Computed values

At the vdW-DF2 level, HfTiSSe3 [P3m1] (+0.75% uniaxial strain along [11-20]) (remark: doubtful) shows a N(E) within ~0.2 eV of EF of 0.129 states/eV per atom.

According to PBEsol+U, Mn1 O6 Sr2 Ti1 [Fm-3m] (remark: not the ground state) has a net magnetic moment μ of 0.30 Bohr magnetons per atom.

According to GGA-PBEsol, ordered Zr0.25Hf0.75O2 [Cmmm] has a modulus of rigidity (Hill average) of 100.9 GPa, a VRH-averaged elastic modulus E of 262.3 GPa, a Hill-averaged Poisson ratio of 0.300, a polycrystalline longitudinal elastic wave velocity vl of 6.514 km s⁻¹ and a vt (polycrystal) of 3.480 km s⁻¹.

According to rev-vdW-DF2, I1 Tl1 [Cmcm] has a modulus of rigidity (Hill average) of 7.39 GPa, a VRH-averaged elastic modulus E of 19.27 GPa and a Hill-averaged Poisson ratio of 0.305.

According to GGA-PBE, Heusler FeCo2Ge (remark: doubtful) has a N(E) within ~0.2 eV of EF of 0.738 states/eV per atom and a near-EF spin polarization of -47.96 %.

According to GGA-PBE, ordered AlP0.25As0.75 [P3m1] has an average electron effective mass of 0.34 m_e.

According to GGA-PBE, O6 Pb2 Sn1 Ti1 [P4mm] has a minimum optical phonon frequency ω_min at the Γ point (imaginary modes negative) of 23.88 cm^-1, a mean high-frequency relative permittivity of 6.208, a directionally averaged long-wavelength refractive index of 2.492 and a ne − no of -0.099.

According to MACE-MPA-0 (machine-learned potential), Cu3 Mn5 [I4/mmm] (remark: not the ground state; without LO-TO splitting) has a highest optical phonon frequency at Γ of 244 cm^-1.

At the GGA-PBEsol level, eta2-AlCu [C2/m] (started as P-1) shows an average volume per atom of 13.9 Å³/atom. In experiments on it, the volume is 14.03 Å³/atom (diffraction).

According to r2SCAN meta-GGA, Au1 Sb1 Se2 [R3m] (at the lattice parameters of AuSbTe2) has a N(E) within ~0.2 eV of EF of 0.255 states/eV per atom and a mean carrier speed at the Fermi energy of 3.726 10⁵ m/s.

At the PBE+rVV10L level, B1 InAs shows an elastic constant C44 of 15.07 GPa, a Hill-averaged Poisson ratio of 0.323, a polycrystalline longitudinal elastic wave velocity vl of 3.866 km s⁻¹, a vt (polycrystal) of 1.978 km s⁻¹ and an elastic-constant Debye temperature TD of 230.7 K. Experimentally, InAs (F-43m) has a Poisson's ratio of 0.3, a longitudinal speed of sound of 4.2 km/s and a transverse speed of sound of 2.35 km/s. Experimentally, InAs (cubic, F-43m) has a Debye temperature of 251 K.

According to rigid-ion Morse (force field), Co1 Mg5 O6 [P3m1] has a minimum optical phonon frequency ω_min at the Γ point (imaginary modes negative) of 69.86 cm^-1.